Calculated properties

formula & space group & case & functional & remark & result & measured \\
\hline
rhombohedral Cd$_2$SeTe$_4$Zn$_3$ & R3m, rhombohedral & - & DFT (PBEsol) & - & electron band mass 0.07 mₑ & - \\
TiTaNbNi9 & P4mm & - & MACE-MPA-0 (machine-learned potential) & - & G$_H$ 72.61 GPa; VRH Young's modulus 193.4 GPa; c$_{11}$ 280.1 GPa; c$_{12}$ 150.1 GPa; c$_{13}$ 151.5 GPa; c$_{33}$ 258.1 GPa & - \\
orthorhombic GaInSeTe & Fmmm, orthorhombic & under biaxial strain of +2.25% in the (001) plane & DFT (PBE) & - & E(ε) − E(0) 4.145 meV/atom; average in-plane stress (tensile positive) 1.057 GPa & - \\
monoclinic AlGa$_2$N$_4$Sc & Pm, monoclinic & - & PET-MAD-S 1.6 (machine-learned potential) & - & E$_f$ -1.18 eV atom⁻¹ & - \\
SnSi3 & P3m1 & - & GFN1-xTB (tight binding) & - & minimum optical phonon frequency ω$_{min}$ at the Γ point (imaginary modes negative) 39.71 cm⁻¹ & - \\
monoclinic Ge$_3$Se$_4$Sn & Pm, monoclinic & under biaxial strain of +3% in the (001) plane & GLLB-SC & - & theoretical band gap 1.56 eV & - \\
hexagonal B$_2$NP & P$\bar{6}$m2, hexagonal & - & SCAN & - & theoretical band gap 0.00 eV & - \\
cubic As$_3$Ga$_4$Sb & P$\bar{4}$3m, cubic & - & PET-OMAD-S (machine-learned potential) & - & minimum optical phonon frequency ω$_{min}$ at the Γ point (imaginary modes negative) 68.11 cm⁻¹ & - \\
hexagonal InLiY$_6$ & P$\bar{6}$m2, hexagonal & - & DFT (PBE) & - & bulk elastic modulus 39 GPa & - \\
trigonal Se & P3$_1$21, trigonal & under biaxial strain of +2.4% in the (0001) plane & PBE+D3(BJ) & - & atomic volume 25.1 Å³/atom & unstrained Se (P3121): volume = 26.10 Å³/atom (diffraction) \\
rhombohedral AgCu$_2$Ni & R3m, rhombohedral & - & MACE-MPA-0 (machine-learned potential) & - & G$_H$ 44.79 GPa; VRH Young's modulus 120.0 GPa; c$_{11}$ 210.2 GPa; c$_{12}$ 100.4 GPa; c$_{13}$ 75.13 GPa; c$_{33}$ 204.9 GPa & - \\
GaAlSb2 & C2/m & -2% biaxial strain in the (001) plane & SCAN & doubtful: the k-mesh, or the interpolation on it, may be too coarse & electronic density of states near the Fermi level (within about 0.2 eV) 0.342 states/eV per atom; mean carrier speed at the Fermi energy 10.02 10⁵ m/s & - \\
SrAl2TiO6 & R32 & - & MACE-MPA-0 (machine-learned potential) & - & minimum optical phonon frequency ω$_{min}$ at the Γ point (imaginary modes negative) -349.6 cm⁻¹ & - \\
BN & F-43m & +1.2% uniaxial strain along [110] & r2SCAN meta-GGA & without LO-TO splitting & maximum zone-center phonon frequency (no LO-TO splitting) 1047 cm⁻¹ & unstrained BN (zinc blende (cubic), F-43m): highest zone-centre phonon = 1056 cm⁻¹ (Raman scattering) \\
Al3NP2 & P3m1 & - & rSCAN & - & theoretical band gap 0.57 eV & - \\
tetragonal Cl$_7$Fe$_2$K$_3$ & I4/mmm, tetragonal & - & DFT-LDA & - & largest local magnetic moment (spin contribution) 3.488 μ_B & - \\
trigonal Ge$_2$Si$_7$Sn$_7$ & P3m1, trigonal & at p = 2 GPa & DFT (PBEsol) & - & electronic density of states near the Fermi level (within about 0.4 eV) 0.172 states/eV per atom & - \\
rutile TiO2 & P42/mnm & - & r2SCAN meta-GGA & - & cell parameter a 4.597 Å; lattice parameter c 2.954 Å; ρ$_{calc}$ 4.250 g/cm^3; avg. NN distance r$_{NN}$ 1.948 Å; shortest O–X distance (X in the first shell) 1.948 Å; maximum first-shell bond length around oxygen 1.980 Å & a = 4.584, c = 2.953 Å (rutile), density = 4.25 g/cm³ (rutile) \\
tetragonal BrClCs$_2$ & P4/mmm, tetragonal & under biaxial strain of -1.5% in the (001) plane & DFT (PBEsol) & - & static k value 8.4 & - \\
orthorhombic CoHf$_2$Ni$_2$Si$_4$ & Imm2, orthorhombic & at p = 12 GPa & DFT (PBE) & - & atomic volume 13.7 Å³/atom & - \\
alpha-ClCs & - & at p = 1.5 GPa & DFT (PBEsol) & - & static k value 7.0 & ClCs (Pm-3m) at ambient pressure: static permittivity = 7.2 (infrared reflectivity oscillator fit) \\
monoclinic AuCu$_3$Sn$_4$ & C2, monoclinic & under biaxial strain of -1% in the (001) plane & DFT-LDA & - & theoretical band gap 0.00 eV & - \\
V3Al2N & P4132 & +3% biaxial strain in the (001) plane & r2SCAN meta-GGA & - & electronic density of states near the Fermi level (within about 0.4 eV) 0.587 states/eV per atom; E(ε) − E(0) 25.62 meV/atom; average in-plane stress (tensile positive) 11.10 GPa & - \\
orthorhombic Li$_2$Mg & Cmcm, orthorhombic & - & PET-OMat-S (machine-learned potential) & - & atomic volume 20.3 Å³/atom & - \\
tetragonal Fe$_4$Ni & I4/mmm, tetragonal & - & DFT (PBEsol) & - & largest local magnetic moment (spin contribution) 2.623 μ_B & - \\
chalcopyrite As$_2$CdGe & - & under biaxial strain of +1.5% in the (001) plane & r2SCAN meta-GGA & - & cell parameter a 6.074 Å; lattice parameter c 11.10 Å; ρ$_{calc}$ 5.429 g/cm^3; avg. NN distance r$_{NN}$ 2.508 Å; shortest As–X distance (X in the first shell) 2.454 Å; maximum first-shell bond length around arsenic 2.669 Å & unstrained As2CdGe (I-42d): a = 5.943 Å, density = 5.612 g/cm³ (X-ray) \\
orthorhombic As$_2$Ga$_3$InSb$_2$ & Cmm2, orthorhombic & under biaxial strain of +1% in the (001) plane & B3LYP & - & theoretical band gap 0.66 eV & - \\
rhombohedral MoO$_6$TaV$_2$ & R3, rhombohedral & -0.5% [0001] uniaxial strain & DFT (PBE) & - & theoretical band gap 0.00 eV & - \\
BaSrZr2O6 & Pmm2 & - & DFT (PBEsol) & - & Debye temperature from elastic wave velocities 513.1 K & - \\
monoclinic Hg$_3$Se$_3$SnTe & Pm, monoclinic & - & rev-vdW-DF2 & - & E$_f$ -0.10 eV atom⁻¹ & - \\
tetragonal Ba$_4$HfO$_{12}$Ti$_2$Zr & I4/mmm, tetragonal & - & DFT (PBEsol) & - & theoretical band gap 2.25 eV & - \\
rhombohedral AsB$_2$Sb & R3m, rhombohedral & - & HSEsol & - & theoretical min. direct gap 2.248 eV & - \\